DFT results

| Crystal | Symmetry | System | measured | Theory | Formation energy from the elements [eV per atom] |
|---|---|---|---|---|---|
| TiIn3Bi12O28 | P1 | - | - | r2SCAN meta-GGA | -1.40 |
| Ru3Sm2Ge5 | P4/mnc | - | - | r2SCAN meta-GGA | -0.69 |
| PdMnO4 | P2_1/c | - | - | r2SCAN meta-GGA | -1.21 |
| TiZr2Si2 | P4/mbm | - | - | r2SCAN meta-GGA | -0.90 |
| Mo7CrF48 | Immm | - | - | HSE06+D3 | -2.37 |
| B2 AuCd | Pm-3m | - | formation enthalpy = -37.8 kJ/mol, or -0.196 eV/atom | r2SCAN meta-GGA | -0.21 |
| WMo4 | C2/m | - | - | r2SCAN meta-GGA | 0.00 |
| Mg2CdTe3 | Cc | - | - | r²SCAN+rVV10 | -0.86 |
| MoLuO4 | C2/c | - | - | r²SCAN+U | -2.88 |
| Lu15LaO16Se8 | Cm | - | - | r²SCANh | -3.38 |
| Zr2Ce2O7 pyrochlore | - | - | - | r2SCAN meta-GGA | -3.77 |
| Al4CoMg | Cmcm | - | - | r2SCAN meta-GGA | -0.17 |
| ilmenite-type TiMgO3 | - | - | formation enthalpy = -1570 kJ/mol (298 K, Kubaschewski's thermochemical tables) | HSE06 hybrid DFT | -3.10 |
| La3CSb | P4/mbm | - | - | r2SCAN meta-GGA | -0.72 |
| Cu3Pd4Sb | P4/mmm | - | - | r²SCAN+rVV10 | -0.24 |
| Sr3GeN3 | R-3 | - | - | r2SCAN meta-GGA | -0.80 |
| SiCH4Br | Pbca | - | - | HSEsol | -0.28 |
| WNbSe4 | Pm | - | - | r²SCAN+rVV10 | -0.80 |
| TcTiHf | Imma | - | - | r2SCAN meta-GGA | -0.38 |
| RbTa(PO4)2 | C2/m | - | - | r2SCAN meta-GGA | -2.68 |
| InAsTe3 | C2/m | - | - | r2SCAN meta-GGA | -0.20 |
| Fe2GeSi | P4/mmm | - | - | r2SCAN meta-GGA | 0.05 |
| beta-Ag2Se | - | spin polarization neglected | Ag2Se (P212121): formation enthalpy = -9 kcal/mol (298 K) | r²SCAN+rVV10 | -0.12 |
| SrYScTe4 | Pnma | - | - | r2SCAN meta-GGA | -1.70 |
| V2TeSe3 | Pm | - | - | r²SCAN+rVV10 | -0.77 |
| Ga8Sb7N | F-43m | - | - | r2SCAN meta-GGA | -0.09 |
| GaAg3La4 | C2/m | spin polarization neglected | - | r2SCAN meta-GGA | -0.34 |
| CsReP2O8 | P-3 | - | - | r2SCAN meta-GGA | -2.17 |
| cubic perovskite NbCaO3 | Pm-3m | - | - | r²SCAN+rVV10 | -3.02 |
| Ti2PbO6 | C2/m | - | - | r²SCAN+rVV10 | -2.58 |
| HgZn2Te3 | Cc | - | - | HSE06+D3 | -0.42 |
| BiCaS2I | C2/m | - | - | HSE06 hybrid DFT | -1.18 |